Compound & Space group & System & experimental value & Functional & Remark & net spin moment [Bohr magnetons per atom] \\
\hline
MnAu3 & Cmmm & - & - & PBEsol & not the ground state & 1.07 \\
VCuCl2F & P2/m & - & - & HSE03 & - & 0.00 \\
NaCrSe2 & R-3m & [1-100] axis strained uniaxially by +1.5% & unstrained NaCrSe2 (R-3m): saturation moment per atom = 0.75 μB (single crystal, in a saturating field, 2 K, SQUID magnetometry) & LDA & - & 0.75 \\
perovskite CaMnO3 & Pnma & in the ferromagnetic phase & - & mBJ & - & 0.60 \\